Computed values

Compound  Space group  System  Functional  Remark  Result  lab value
Fe4CoAl2  R-3m  (0001) surface  DFT (r2SCAN)  -  specific surface energy 2.17 J/m^2  -
ScOsGe  P-62m  -  Meep, on r2SCAN  -  polarization extinction ratio (PER) of the wire grid at 365 nm 45.6 dB; transmission of the wire grid at 365 nm 61 %  -
CaAs₂P  P1̄  -  hybrid DFT (HSE06)  -  mean atomic volume 22.4 Å3/atom  -
Cu₃SiO₅  C2/m  -  r2SCAN+U  -  net magnetic moment μ 0.00 μ_B/atom  -
strontium tantalum oxide Sr₂Ta₂O₇  Cmcm  -  r2SCAN with the gap of HSE06, with independent particles  -  extinction coefficient k of the film at 365 nm 0.00; film refractive index at 365 nm 2.11  -
β-FeB  -  -  DFT (r2SCAN)  -  calculated band gap 0.00 eV  band gap = 0 eV (a metal, no gap)
Sc₃SiC  Pm3̄m  -  Meep, on r2SCAN  -  polarization extinction ratio (PER) of the wire grid at 365 nm 40.5 dB; transmission of the wire grid at 365 nm 63 %  -
gallium aluminum nitride GaAl₂N₃  Cm  -  G0W0 with spin-orbit coupling  -  calculated band gap 5.26 eV  GaAl2N3 (alloy, P63mc): band gap = 4.87 eV (film, optical transmittance and reflectance)
Tm-Zn-Sn compound TmZnSn₂  P4/nmm  compare: mixture  LDA against the same mixture relaxed again  -  LDA energy relative to the mixture of competing phases -23 meV per atom  -
Sc2Co2Ni15  R-3m  -  DFT (r2SCAN)  -  volumetric mass density 8.05 g/cm3; energy relative to competing phases 46 meV per atom; cohesive energy 4.73 eV per atom; DOS at E_F 0.96 per eV per atom  -
ilmenite-type SnMnO₃  -  temperature: 300, mass of: Sn, mass: 47.9  Boltzmann equation in r2SCAN+U, with Sn's mass set to 47.9  without scattering by spins  κ_l,avg (300 K, BTE, r2SCAN+U, mass of one element modified) 9.02 W/m·K; lattice thermal conductivity along the most conductive direction at room temperature from the Boltzmann transport equation (r2SCAN+U, atomic mass of one element changed) 9.87 W/m·K; minimum over directions of the lattice thermal conductivity κ_l at room temperature from r2SCAN+U Boltzmann transport with mass substitution on one element 7.30 W/m·K; ratio of κ_ph in the most conductive direction to that in the least conductive at room temperature with one element assigned a different mass (BTE, r2SCAN with Hubbard U) 1.35; average κ_L without isotope scattering at room temperature (r2SCAN+U BTE, one element's mass changed) 9.04 W/m·K; lattice thermal conductivity along the a axis at room temperature from the Boltzmann transport equation using r²SCAN+U, with the mass of one element altered 9.87 W/m·K  -
Lu2UO6  Immm  -  hybrid DFT (HSE06)  -  calculated smallest direct gap 2.92 eV  -
Sb₃Te  Cmcm  (021) face  r2SCAN+rVV10  -  E_vac − E_F 4.52 eV  -
Ca-Pd-Au compound CaPd₂Au₄  I4/mmm  -  DFT (r2SCAN)  -  shear modulus 35 GPa; Young's modulus (Y) 95 GPa  -
Ti10Si3As3  P-62m  -  DFT (r2SCAN)  -  electrical resistivity at 300 K 73.1 μΩ cm  -
ilmenite NbNaO₃  -  -  DFT-PBEsol  -  net magnetic moment μ 0.00 μ_B/atom  -
Cu3Au-type Pt₃Mn  -  -  DFT (r2SCAN)  -  net magnetic moment μ 1.14 μ_B/atom  saturation moment per atom = 1.01 μB
cerium thorium oxide Ce₂ThO₆  Immm  -  DFT (r2SCAN)  -  volumetric mass density 8.12 g/cm3; energy relative to competing phases 7 meV per atom; cohesive energy 7.31 eV per atom  -
Ba-In compound BaIn₂  Imma  -  phonons alone in PBEsol, at 300 K  -  electron λ_mfp(300 K) 14.0 nm  -
Li2Cu5Si4O14  P-1  -  Meep, on r2SCAN+U with the gap of HSE06  -  polarization extinction ratio (PER) of the wire grid at 193 nm 6.2 dB; transmission of the wire grid at 193 nm 63 %  -
monoclinic MoZnO₄  -  -  HSE06, on the structure from r2SCAN  -  electronic contribution to the relative permittivity at the HSE06 level 4.94  -
Al₃CuP₂Se₂  P4̄m2  -  hybrid DFT (HSE06)  -  calculated band gap 1.92 eV  -
cobalt aluminum silicide Co₂Al₂Si  P3̄m1  (112̄0) face, ISPIN = 1  DFT (r2SCAN)  -  specific surface energy 2.06 J/m^2  -
Hf2BC  Cmcm  (101) surface  DFT (r2SCAN)  -  specific surface energy 2.14 J/m^2  -
zinc titanium nitride ZnTi₄N₃  P6₃/mmc  -  DFT (r2SCAN)  -  shear modulus 125 GPa; Young's modulus (Y) 310 GPa  -
niobium antimonide NbSb  Cmcm  -  DFT (r2SCAN)  -  volumetric mass density 8.65 g/cm3; energy relative to competing phases 69 meV per atom; cohesive energy 4.77 eV per atom; DOS at E_F 0.44 per eV per atom  -
scandium cadmium carbide Sc₂CdC  P6₃/mmc  -  DFT (r2SCAN)  the magnetic order is undecided  largest atomic magnetic moment 0.10 μB; J_s 0.11 T; spin polarization ratio at the Fermi energy (absolute value) 13 %  -
HfNa₂Si₂O₇  P1̄  -  DFT (r2SCAN)  -  lattice thermal conductivity along the most conductive direction at room temperature (BTE, r2SCAN) 2.26 W/m·K  -
beta-PtTi  -  -  DFT (r2SCAN)  -  mean atomic volume 15.8 Å3/atom  volume = 16.26 Å³/atom (diffraction)
orthorhombic GaLiS₂  -  -  Boltzmann equation in r2SCAN  -  proportion of κ_L due to wave-like phonon tunnelling at room temperature (Boltzmann equation, r2SCAN) 1.24 %; ratio of κ_L in the most conductive direction to that in the least conductive at room temperature (Boltzmann transport, r²SCAN) 1.26; r2SCAN phonon thermal conductivity κ_ph in the direction of poorest heat conduction at room temperature 10.7 W/m·K; r2SCAN BTE mode-averaged phonon linewidth normalized by frequency at room temperature 0.88 %; κ_l,avg (300 K, phonon BTE, r2SCAN) 11.96 W/m·K  thermal conductivity = 9.108 W/(m K) (along b, 296.7 K, laser flash)
Ta₅Si₃N  P6₃/mcm  -  the bands' velocities (r2SCAN, with PBEsol's spin-orbit correction)  -  ħω_p (r2SCAN, incl. any SOC correction) 3.51 eV  -
ZrLaSbO₆  P312  -  r2SCANh, of the electrons alone, at long wavelengths  -  birefringence 0.126; optical index n 1.927  -